{"formula": "strontium fluorochloride", "sg": "P-62m", "xc": "r²SCAN, of the electrons alone, at long wavelengths", "refractive index": 1.671, "birefringence": 0.000, "experiment": "SrClF (P4/nmm): refractive index = 1.644 (at 589 nm, in the basal plane, grain immersion in white light)"}
{"formula": "VUCsO6", "sg": "Pbcm", "xc": "r²SCAN, of the electrons alone, at long wavelengths", "refractive index": 1.954, "birefringence": 0.423, "experiment": "VUCsO6 (P21/c): refractive index = 2.79 (at 589 nm, greatest principal value, synthetic anhydrous analogue of margaritasite)"}
{"formula": "GaInSe3", "sg": "P61", "xc": "r²SCAN, of the electrons alone, at long wavelengths", "refractive index": 2.584, "birefringence": 0.015}
{"formula": "KNO3", "sg": "R3m", "xc": "r²SCAN, of the electrons alone, at long wavelengths", "refractive index": 1.464, "birefringence": 0.197, "experiment": "KNO3 (Pnma): refractive index = 1.335 (at 589 nm, lower of two listed indices); KNO3 (niter, Pnma): size of the birefringence = 0.172 (single crystal, at 589 nm)"}